r²SCAN predicts that tetragonal Al₂Ag₂La (space group I4/mmm) has a length of lattice vector a of 4.534 Å, a c of 10.46 Å, a mass per unit volume of 6.308 g/cm³, a ⟨dNN⟩ of 2.769 Å, a shortest La–neighbor distance in the first coordination shell of 3.453 Å and a maximum first-shell bond length around lanthanum of 3.462 Å.
r²SCAN predicts that monoclinic PbSnGe₃Si₃ (space group Pm) (+2% biaxial strain in the (001) plane) has a DOS within ~0.2 eV of EF of 0.041 states/eV per atom, an energy relative to the unstrained structure of 8.731 meV/atom and an average of the two in-plane principal stresses (tension taken as positive) of 2.702 GPa.
SevenNet-l3i5 (machine-learned potential) predicts that orthorhombic CuNiGe (space group Amm2) has a formation enthalpy of -0.09 eV/atom.
r²SCAN gives tetragonal VSiSb (space group P4/nmm) (on the lattice of NbSiSb) a ρ × λ parallel to the c axis of 74.20 10⁻¹⁶ Ω m².
r²SCAN gives rhombohedral InY₂S (space group R-3m) a volume per atom of 25.0 Å³/atom.
r²SCAN+rVV10 gives rhombohedral ordered Hg₀.₂₅Zn₀.₇₅Te (space group R3m) a theoretical band gap Eg of 0.83 eV.
BEEF-vdW gives hexagonal graphite (carbon) (+1.2% shear strain between [11-20] and [0001]) (remark: doubtful: it relaxed to a cell whose proportions differ from the given one's by over 8%; without LO-TO splitting) a maximum zone-center phonon frequency (no LO-TO splitting) of 1568 cm⁻¹. When unstrained C (P63/mmc) is measured, the highest zone-centre phonon is 1338 cm⁻¹ (polycrystal, UV Raman).
LMBJ predicts that monoclinic SiCO₂Cl (space group C2/m) (remark: doubtful) has a directional harmonic mean hole mass ⟨1/mh*⟩⁻¹ of 3.219 m0.
TPSS gives tetragonal Ag₂Sc₃Cd (space group P4/mmm) a formation enthalpy of -0.28 eV/atom.
TM gives tetragonal ordered Rb₀.₅Cs₀.₅Ag₂P (space group I-4m2) a volume per atom of 30.9 Å³/atom.
HISS gives In2SbSe (space group P4/mmm) a theoretical band gap Eg of 0.00 eV.
r²SCAN gives YZrN2 (space group C2/m) a DOS within ~0.4 eV of EF of 0.242 states/eV per atom and a maximum zone-centre phonon frequency ω_max of the modelled cell of 541.9 cm⁻¹.
GGA-PBEsol gives tetragonal ordered Cs₂Se₀.₅Te₀.₅ (space group P4/mmm) a volume per atom of 52.1 Å³/atom.
r²SCAN+SOC gives monoclinic Cd₂ZnPd₃Mg₃Ba₃ (space group Cm) (remark: doubtful: it includes the strain energy of another functional's geometry) an energy of mixing ΔE_mix (reference states: BaMgPdZn and BaMgPdCd, both in space group R3m) of 1.513 meV/atom.
LAK predicts that cubic GaCoMn₂ (space group F-43m) (+2.4% biaxial strain in the (111) plane) has a DOS within ~0.2 eV of EF of 0.670 states/eV per atom, a mean Fermi velocity ⟨vF⟩ of 3.280 10⁵ m/s, a DOS spin polarization near EF of -43.00 % and a maximum spin magnetic moment on a single atom of 3.692 Bohr magnetons.
HSE predicts that trigonal NaRbPH (space group P3m1) has a theoretical smallest direct gap of 2.044 eV and a directional harmonic mean hole mass ⟨1/mh*⟩⁻¹ of 1.112 m0.
GGA-PBEsol predicts that tetragonal ScSb₂ (space group I4/mcm) has a wavenumber of the lowest-lying optical phonon at the Brillouin zone centre (negative if imaginary) of 23.68 cm⁻¹.
PET-OMat-S (machine-learned potential) gives ZrMoN (space group P4/nmm) a GH of 124.5 GPa, an E_VRH of 316.4 GPa, a C11 of 380.2 GPa, a C12 of 153.8 GPa, a C13 of 146.0 GPa and a C33 of 419.4 GPa.
PBEsol+DMFT predicts that orthorhombic NiMnO₂ (space group Cmmm) (at 8 GPa) has a largest persistent d-electron local moment in the paramagnet of 4.774 Bohr magnetons and a largest instantaneous d-shell magnetic moment of 4.795 Bohr magnetons.
PBEsol+DMFT predicts that orthorhombic Cu₃Mo (space group Pmmn) has a theoretical band gap Eg of 0.00 eV.
PET-OMAD-S (machine-learned potential) predicts that AlBNP (space group Pmc21) has a bulk elastic modulus of 160 GPa.
PET-MAD-S 1.6 (machine-learned potential) predicts that tetragonal Ru₂WTi₃ (space group P4/mmm) has a GH of 78.92 GPa, an E_VRH of 205.1 GPa, a C11 of 313.6 GPa, a C12 of 111.2 GPa, a C13 of 86.07 GPa and a C33 of 338.3 GPa.
r²SCAN predicts that Nb6Cu3Ag (space group Amm2) has a DOS within ~0.4 eV of EF of 0.575 states/eV per atom, a maximum zone-centre phonon frequency ω_max of the modelled cell of 249.6 cm⁻¹ and an energy of mixing ΔE_mix (reference states: Nb₃Cu₂ and Nb₃Ag₂, both in space group I4/mmm) of 18.08 meV/atom.
r²SCAN predicts that rhombohedral TiSiC₂ (space group R3m) has an electron band mass of 0.74 m0.
WC gives tetragonal AlGaOs (space group I4mm) (remark: doubtful: it includes the strain energy of another functional's geometry) a formation enthalpy of -0.35 eV/atom.
r²SCAN gives CsBa2TlI6 (space group R3) a mass per unit volume of 4.106 g/cm³, a ⟨dNN⟩ of 3.481 Å, a length of lattice vector a of 9.108 Å, a c of 23.19 Å and an average distance from the Cs site to its 6 nearest neighbors of 3.900 Å.
r²SCAN gives monoclinic MoW₄Nb (space group C2/m) (remark: without LO-TO splitting) a maximum zone-center phonon frequency (no LO-TO splitting) of 272 cm⁻¹.
r²SCAN predicts that tetragonal ZnCu₂Br₄ (space group P-42m) (at 3 GPa) has a volume per atom of 23.2 Å³/atom.
DSH gives rhombohedral Ag₃K₂RbSb₂ (space group R-3m) a theoretical band gap Eg of 2.01 eV.
GGA-PBEsol gives monoclinic ordered MnS₀.₈Se₀.₂ (space group Cm) (on the lattice of Cd5S4Se) (remark: without LO-TO splitting) a maximum zone-center phonon frequency (no LO-TO splitting) of 250 cm⁻¹.
r²SCAN+D3(BJ) predicts that triclinic ordered Hf₀.₅Zr₀.₂₅Ti₀.₂₅SSe (space group P1) (remark: doubtful) has an electron band mass of 0.60 m0.
PET-OMAD-S+D3(BJ) (machine-learned potential) gives monoclinic Bi₂SrO₄ (space group C2/m) (+1.5% biaxial strain in the (100) plane) a volume per atom of 16.8 Å³/atom.